{"formula": "wurtzite GaP", "sg": "P63mc", "xc": "HSE06 hybrid DFT", "computed band-gap energy [eV]": 1.98, "expt.": "GaP (P63mc): band gap 2.19 eV (nanostructure, film, 10 K, photoluminescence excitation)"}